DFT results

1. Al2CuFe2RhTi2 (P-4m2): PET-OMat-S (machine-learned potential) lowest q = 0 optical phonon frequency ν_opt (minus sign if imaginary) 129.4 cm-1
2. Al6Co8GeIn (Fmmm): DFT-r2SCAN (remark: doubtful: it includes the strain energy of another functional's geometry) formation energy per atom -0.36 eV per atom
3. CLaMo2Si2 (P4/mmm): MACE-MPA-0 (machine-learned potential) (remark: without LO-TO splitting) ω_max(Γ) 478 cm-1
4. AgFr3Na2PSb (R3m): DFT-r2SCAN hole eff. mass (directional harmonic avg.) 0.973 m0
5. KPdF6 (R-3m), -1.2% uniaxial strain along [1-100]: PBEsol+DMFT maximum long-time d-shell magnetic moment in the paramagnetic phase 0.741 Bohr magnetons, maximum equal-time d-shell moment 1.390 Bohr magnetons
6. Pb5HgS6 (C2/m): DFT-r2SCAN (remark: doubtful) hole eff. mass (directional harmonic avg.) 0.475 m0
7. C20H8S2 (P21/c), pressure: 4 GPa: SCC-DFTB+LJ (tight binding) effective mass of electrons 5.78 m0
8. S4Se4SiSn3 (P2/m), -0.75% biaxial strain parallel to (100): HSE06+D3 computed energy gap 1.40 eV
9. Hf3Sn (Cmcm): PET-MAD-S 1.6 (machine-learned potential) (remark: without LO-TO splitting) ω_max(Γ) 169 cm-1
10. AgAsSSe (R3m): RPA@r2SCAN formation energy per atom -0.09 eV per atom
11. tetrabromomethane phase II: r2SCAN+rVV10 volume per atom 29.2 Å3/atom; vs expt.: volume 31.88 Å³/atom (diffraction)
12. CHgMn2 (R-3m): DFT-r2SCAN volume per atom 13.0 Å3/atom
13. Be4Hg2Se3Te3 (P3m1): DFT-PBEsol volume per atom 23.2 Å3/atom
14. ordered AlTe0.5S0.5 (P4/mmm): DFT-r2SCAN formation energy per atom -0.27 eV per atom
15. Ti3Nb2Cr2 (C2/m): r2SCAN-L mean density of states in a window of roughly ±0.2 eV centred on E_F 1.364 states/eV per atom
16. Se8TaZr3 (R-3m): DFT-PBEsol mean density of states in a window of roughly ±0.4 eV centred on E_F 0.329 states/eV per atom